- trigonal MgCd2S3 (P-3m1), -1% (0001) biaxial strain: WC theoretical smallest direct gap 1.325 eV
- monoclinic CdMg3ZnS2Te3 (Cm), -2.4% biaxial (001) strain at constant perpendicular cell length: HISS theoretical smallest direct gap 2.688 eV
- trigonal MgBe5S2Te4 (P3m1): TPSSh theoretical smallest direct gap 1.732 eV
- cubic Cs2LiIrO6 (Fm-3m): HSE06 theoretical smallest direct gap 1.447 eV
- orthorhombic Rb4AlGa3Si2Ge2 (Imm2): r2SCAN50 (remark: doubtful: the k-mesh, or the interpolation on it, may be too coarse) theoretical smallest direct gap 2.217 eV
- Al5P4As (R3m), on the lattice of Ga5P4As: HSE06 theoretical smallest direct gap 3.122 eV
- tetragonal sodium metaniobate (P4mm): r²SCAN theoretical smallest direct gap 3.066 eV; vs experiment: NaNbO3 (Pbcm): smallest direct gap 4.45 eV (295 K, spectroscopic ellipsometry)
- monoclinic NaLiZrSe3 (C2/m), -1.6% (001) biaxial strain: r²SCAN theoretical smallest direct gap 1.618 eV
- trigonal CaSn2Te3 (P-3m1): DD-RSH-CAM theoretical smallest direct gap 0.839 eV
- InGaP2 (P3m1): HSE06 theoretical smallest direct gap 1.420 eV; vs experiment: Ga0.5In0.5P (alloy, F-43m): band gap 1.9 eV (298 K, direct, disordered, lattice-matched to GaAs, spectroscopic ellipsometry)
- tetragonal Sn3Ge2Si (I-4m2): r2SCAN+D3(BJ) theoretical smallest direct gap 0.172 eV
- tetragonal ordered BaSe0.5Te0.5 (P4/mmm): WC theoretical smallest direct gap 1.673 eV
- BiNbO4 (C2), on the lattice of BiVO4: vdW-DF2 theoretical smallest direct gap 3.522 eV; vs experiment: BiNbO4 (P-1): optical gap 3.36 eV (at an unstated temperature, by diffuse reflectance, on a polycrystal)
- cubic CsK2As (Fm-3m): SCAN theoretical smallest direct gap 1.527 eV
- rhombohedral PbGe4SiN8 (R3m): PBEsol theoretical smallest direct gap 0.766 eV
- rhombohedral Sn3Si4 (R-3m): HSE06 (remark: doubtful) theoretical smallest direct gap 0.210 eV
- tetragonal SrTiO3 (I4/mcm), +3.6% shear strain between [110] and [001]: DD-RSH-CAM theoretical smallest direct gap 4.351 eV; vs experiment: unstrained SrTiO3 (perovskite, I4/mcm): band gap 3.26 eV (single crystal, 3 K, optical absorption)
- monoclinic CsKAs2O4 (C2): r2SCAN+D3(BJ) theoretical smallest direct gap 3.173 eV
- Rb2PtSe2 (Immm), +3.6% biaxial strain in the (100) plane: WC theoretical smallest direct gap 1.426 eV
- trigonal Sn3S2Se4 (P3m1), uniaxial strain ε = +0.5% along [0001]: HSE06+D3(BJ) theoretical smallest direct gap 1.710 eV, energy relative to the unstrained cell 0.067 meV/atom, uniaxial stress, positive in tension 0.177 GPa
- palmierite-type Ba3Nb2O8, -3% (10-10) biaxial strain: PBEsol theoretical smallest direct gap 4.717 eV
- zincblende beryllium monosulfide (F-43m): HSE06 theoretical smallest direct gap 6.947 eV
- tetragonal ordered CaS0.75Se0.25 (P4/mmm): PBEsol theoretical smallest direct gap 2.030 eV
- Na4BaP2 (R-3m): B3PW91 theoretical smallest direct gap 1.897 eV
- monoclinic LaAlSeS (Pm), -1.6% (001) biaxial strain: rSCAN theoretical smallest direct gap 1.158 eV
- rhombohedral cadmium carbodiimide (R-3m), +1% biaxial (0001) strain at constant perpendicular cell length: r2SCAN+D3(BJ)-ATM theoretical smallest direct gap 2.748 eV
- Mg5S4Te (I-4m2), -1% biaxial strain in the (001) plane: LDA+SOC theoretical smallest direct gap 1.486 eV
- 4H-zinc monosulfide (P63mc), uniaxial strain ε = +2.4% along [11-20]: B1WC theoretical smallest direct gap 3.148 eV; vs experiment: unstrained ZnS (4H, P63mc): band gap 3.85 eV
- Ba2ZrGeO6 (Fm-3m), on the lattice of Ba2ZrSnO6: HSE06 theoretical smallest direct gap 4.557 eV
- rhombohedral Na2SiSeO6 (R3), +0.75% (11-20) biaxial strain: r2SCAN0 theoretical smallest direct gap 6.710 eV, energy relative to the unstrained cell 0.863 meV/atom, mean in-plane stress, positive in tension 1.771 GPa
- rhombohedral MgCdZn5Te7 (R3m): DD-PBE0 theoretical smallest direct gap 1.749 eV
- tetragonal Ag2InGaTe4 (I-42m): r²SCAN theoretical smallest direct gap 0.185 eV; vs experiment: AgGa0.5In0.5Te2 (alloy, I-42d): band gap 1.12 eV (film, 295 K, optical absorption edge)